We ran HSE06@PBE on GeO$_{6}$Si$_{2}$ [C222] (-1% (001) biaxial strain) and found that its theoretical smallest valence-to-conduction band gap at the same k-point is 6.696 eV.
When ordered Ga$_{0.75}$Al$_{0.25}$As$_{0.5}$Sb$_{0.5}$ [Pmm2] is calculated with SevenNet-0 (machine-learned potential) (remark: without LO-TO splitting), the top zone-centre optical mode is 307 cm-1.
When ThCu2Pb2 [P4/nmm] (on the lattice of ThCu2Sn2) is calculated with r2SCAN, the theoretical energy band gap is 0.00 eV.
We ran revPBE on LuMgOsY [F$\bar{4}$3m] (uniaxially strained by +1.6% along [110]) and found that its DOS within ~0.2 eV of E$_{F}$ is 0.599 states/eV per atom and its mean Fermi speed is 4.549 10⁵ m/s.
When CN$_{3}$Ti$_{4}$ [C2/m] (+0.75% (001) biaxial strain) is calculated with PBEsol, the DOS within ~0.2 eV of E$_{F}$ is 0.363 states/eV per atom, the E(ε) − E(0) is 1.990 meV per atom and the average in-plane normal stress (+ tensile, − compressive) is 4.677 GPa.
We ran PBE+D3(BJ) on wurtzite AsGa [P6$_{3}$mc] and found that its bulk modulus B$_{0}$ is 67 GPa. In experiments on AsGa (zincblende, F-43m), the bulk modulus is 77 GPa.
When GeSi$_{11}$ [Cm] (+1.2% (001) biaxial strain) is calculated with HSE06@PBE, the theoretical smallest valence-to-conduction band gap at the same k-point is 1.502 eV.
We ran PET-OMat-S (machine-learned potential) on Li$_{2}$O$_{6}$SbTa [P4/m] and found that its min. optical phonon freq. at Γ (imag. as negative) is -181.9 cm-1.
When HfZr2MoF12 [R-3m] is calculated with PBEsol, the mean atomic volume is 17.6 Å³ per atom.
When ReWS4 [R3m] (pressure: 1.5 GPa) is calculated with PBE+D3(BJ), the DOS within ~0.2 eV of E$_{F}$ is 0.621 states/eV per atom.
We ran HSE06@PBE on M'-O$_{4}$TaY and found that its theoretical energy band gap is 5.97 eV. Experimentally, it has an optical gap of 5.1 eV (at an unstated temperature, from absorption and luminescence, on a powder).
When Li$_{2}$O [Fm$\bar{3}$m] (+2.4% (001) biaxial strain) is calculated with PBE0@PBE, the theoretical smallest valence-to-conduction band gap at the same k-point is 7.200 eV.
We ran SevenNet-0 (machine-learned potential) on As$_{2}$CrKS$_{7}$ [C2] and found that its formation energy from the elements is -0.38 eV/atom.
When delafossite PdCoO2 [R-3m] is calculated with LAK (remark: doubtful), the DOS within ~0.2 eV of E$_{F}$ is 0.144 states/eV per atom.
We ran PBEsol on BMgNaO$_{3}$ [C2/c] and found that its mean atomic volume is 10.0 Å³ per atom. Measurements on it find a volume of 10.02 Å³/atom (295 K, diffraction).
We ran HSE06 on a sheet of InSe and found that its IP is 6.50 eV.
We ran PBEsol on Ca$_{3}$O$_{4}$V [Pm$\bar{3}$m] and found that its magnetic moment is 0.00 μB/atom.
When Sn5Ge7 [C2] is calculated with PBEsol, the mean atomic volume is 24.0 Å³ per atom.
When MnFeNi2 [Pmmm] (+1.5% biaxial strain in the (010) plane, other dimensions held) is calculated with PBEsol, the mean NN distance is 2.488 angstrom, the shortest Fe–X distance (X in the first shell) is 2.496 angstrom and the largest Fe–ligand distance in the first coordination shell is 2.514 angstrom.
We ran MACE-MPA-0 (machine-learned potential) on InSbNAs [R3m] (remark: doubtful: it relaxed to a cell whose proportions differ from the given one's by over 8%) and found that its mean atomic volume is 27.6 Å³ per atom.
We ran LDA on Tl2InSbS4 [P-42c] and found that its formation energy from the elements is -0.25 eV/atom.
When TaMnNiAl [F-43m] is calculated with PET-OMat-S (machine-learned potential), the formation energy from the elements is -0.33 eV/atom.
When Ti3Mo2Cu5 [P3m1] (at 10 GPa) is calculated with MACE-MPA-0 (machine-learned potential), the mean atomic volume is 13.4 Å³ per atom.
We ran PET-OMat-S (machine-learned potential) on CdHg$_{2}$O$_{6}$Zn$_{3}$ [Cm] (-1.5% (100) biaxial strain) and found that its mean atomic volume is 14.7 Å³ per atom.
When c-S$_{2}$Ti is calculated with HSEsol, the theoretical energy band gap is 0.19 eV. In the lab, S2Ti (P-3m1) shows a band gap of 0.3 eV (give or take 0.1, an indirect gap, at an unstated temperature, by angle-resolved photoemission, on a nearly stoichiometric sample).
We ran PBE on FNiPSn [P4/mmm] (at p = 4 GPa) and found that its ΔV/V$_{0}$ is -5.806 %.
When ordered Ni$_{3}$Ge$_{0.5}$Si$_{0.5}$ [P4/mmm] is calculated with PBE (remark: doubtful), the DOS within ~0.2 eV of E$_{F}$ is 0.493 states/eV per atom.
When In4SeS3 [P3m1] is calculated with revPBE+D3(BJ), the mean atomic volume is 26.4 Å³ per atom.
We ran PBEsol on Fe$_{4}$MnPd$_{3}$Pt$_{2}$ [Pm] (remark: doubtful: it includes the strain energy of another functional's geometry) and found that its formation energy from the elements is -0.09 eV/atom.
When Co$_{2}$Fe$_{3}$Ni [P$\bar{3}$m1] is calculated with PBEsol, the magnetic moment is 2.01 μB/atom.
When N$_{4}$Si$_{3}$ [P6$_{3}$/m] (20 GPa, relaxed from the P63 structure) is calculated with vdW-DF, the theoretical energy band gap is 4.62 eV. In the lab, N4Si3 (amorphous) at ambient pressure shows a band gap of 5.0 eV (approximate value).
We ran GW (G0W0 from PBEsol) on Cu$_{2}$S$_{2}$Se$_{2}$W [Fmm2] (at p = 4 GPa) and found that its theoretical smallest valence-to-conduction band gap at the same k-point is 1.822 eV.